Calculated properties

Na2InGaSe4 (I-4) (at 1.5 GPa) was studied in GGA-PBEsol (remark: doubtful: it relaxed to a cell whose proportions differ from the given one's by over 8%; without LO-TO splitting), where its top zone-centre optical mode equals 262 cm-1. As measured, unstrained GaN (P63mc) has a highest zone-centre phonon of 692 cm⁻¹ (300 K, inelastic x-ray scattering). wurtzite GaN (ε_biax = +3% in the (10-10) plane) was studied in WC (remark: without LO-TO splitting), where its top zone-centre optical mode equals 629 cm-1. Within HISS, CaNiZnAl2 (I4mm) (remark: without LO-TO splitting) is found to have a top zone-centre optical mode of 316 cm-1. chalcopyrite CuAlSe2 (I-42d) was studied in r²SCAN (remark: without LO-TO splitting), where its top zone-centre optical mode equals 367 cm-1. Within GGA-PBEsol, SrBi2HfO6 (R3) (4 GPa) (remark: without LO-TO splitting) is found to have a top zone-centre optical mode of 634 cm-1. Within r²SCAN, CaPb2SnTe4 (P2/m) (remark: without LO-TO splitting) is found to have a top zone-centre optical mode of 167 cm-1. Within GGA-PBEsol, InGa2Sb3 (I-4m2) (remark: without LO-TO splitting) is found to have a top zone-centre optical mode of 210 cm-1. InAl3As3Bi (P3m1) was studied in PET-OMat-S (machine-learned potential) (remark: without LO-TO splitting), where its top zone-centre optical mode equals 339 cm-1. In the lab, unstrained Si (4-layer polytype, P63/mmc) shows a highest zone-centre phonon of 516 cm⁻¹ (powder, Raman at room temperature). Within SCC-DFTB (tight binding), 2H-Si (ε_biax = +2% in the (11-20) plane) (remark: without LO-TO splitting) is found to have a top zone-centre optical mode of 502 cm-1. Measurements on BaCd2P2 (P-3m1) find a highest zone-centre phonon of 262 cm⁻¹ (powder, Raman). Within GGA-PBEsol, BaCd2P2 (P-3m1) (remark: without LO-TO splitting) is found to have a top zone-centre optical mode of 257 cm-1. Within Stillinger-Weber (force field), Cd5SSe3Te (R3m) (uniaxially strained by -2.4% along [11-20]) (remark: without LO-TO splitting) is found to have a top zone-centre optical mode of 357 cm-1. ScCuOS (P4/nmm) was studied in GGA-PBEsol (remark: without LO-TO splitting), where its top zone-centre optical mode equals 583 cm-1. CaPbN2 (I-42d) was studied in r²SCAN (remark: without LO-TO splitting), where its top zone-centre optical mode equals 547 cm-1. Al3NPAs (P3m1) (uniaxially strained by +1% along [1-100]) was studied in r²SCAN (remark: without LO-TO splitting), where its top zone-centre optical mode equals 715 cm-1. ZrTiGe (P4/nmm) was studied in PET-OMat-S (machine-learned potential) (remark: without LO-TO splitting), where its top zone-centre optical mode equals 300 cm-1. Experimentally, SnS2 (P-3m1) at ambient pressure has a highest zone-centre phonon of 339 cm⁻¹ (single crystal, room-temperature far-infrared reflectivity). 4H-SnS2 (4 GPa) was studied in r2SCAN+D3(BJ) (remark: without LO-TO splitting), where its top zone-centre optical mode equals 378 cm-1. Within GGA-PBEsol, CsAlSbH (R3m) (remark: without LO-TO splitting) is found to have a top zone-centre optical mode of 1567 cm-1. Within DFT-LDA, Ge3S2Se4 (P-3m1) (remark: without LO-TO splitting) is found to have a top zone-centre optical mode of 374 cm-1. Within HSE, Au3AgCu2 (P4/mmm) (remark: without LO-TO splitting) is found to have a top zone-centre optical mode of 184 cm-1. Ag2AuIn (P4/mmm) (on the lattice of Pd2AuIn) was studied in r²SCAN (remark: without LO-TO splitting), where its top zone-centre optical mode equals 192 cm-1. ZrRh2Au (P4/mmm) (lattice parameters set to ZrRh2Cu values) was studied in rev-vdW-DF2 (remark: without LO-TO splitting), where its top zone-centre optical mode equals 238 cm-1. Within MACE-MPA-0 (machine-learned potential), YTa3Al8 (R3m) (remark: without LO-TO splitting) is found to have a top zone-centre optical mode of 498 cm-1. Within r²SCAN, Sb2Se5 (C2/c) (remark: without LO-TO splitting) is found to have a top zone-centre optical mode of 262 cm-1. Within MACE-MPA-0 (machine-learned potential), TaSi3C4 (P3m1) (remark: without LO-TO splitting) is found to have a top zone-centre optical mode of 798 cm-1.